Formula & Space group & lab value & Functional & Bulk modulus B [GPa] \\
\hline
LaTe & Pm-3m & LaTe (Fm-3m): bulk modulus 60.6 GPa & PBEsol & 66 \\
AlGaN$_2$ & P3m1, trigonal & - & MACE-MPA-0 (machine-learned potential) & 169 \\
Mg$_3$ZnSe$_4$ & Cm, monoclinic & - & PBE & 47 \\
InTe & P-6m2, hexagonal & InTe (I4/mcm): bulk modulus 28.7 GPa (high-pressure diffraction) & PBE+D3(BJ) & 24 \\
InGaAlP$_3$ & Cm, monoclinic & - & PET-OMAD-S+D3(BJ) (machine-learned potential) & 80 \\
Ga$_3$AlAs$_3$Sb & P3m1, trigonal & - & PET-OMat-S (machine-learned potential) & 53 \\
wurtzite MgO & - & MgO (phase not stated): bulk modulus 165.7 GPa (100 K, adiabatic) & r2SCAN & 124 \\
TaV3C4 & Pm-3m & - & PBE & 307 \\
Sr$_3$Mg$_3$N$_4$ & P2/m, monoclinic & - & PBE & 67 \\
SnHf5N8 & R-3m & - & MACE-MPA-0 (machine-learned potential) & 176 \\
ScAlAs$_2$ & I4$_1$/amd, tetragonal & - & MACE-MPA-0 (machine-learned potential) & 79 \\
GePbC$_2$ & P-6m2, hexagonal & - & rVV10 & 56 \\